First-principles data

[PBE0] stannite CCdTS in I-42m, No. 121, +1.2% uniaxial strain along [001]: atomic volume = 22 Å3/atom
[DFT (r2SCAN)] potassium fluoride (KF) in Fm-3m, No. 225, -1.6% biaxial strain in the (111) plane: atomic volume = 18 Å3/atom; vs observed: unstrained KF (Fm-3m): volume = 19.11 Å³/atom (diffraction)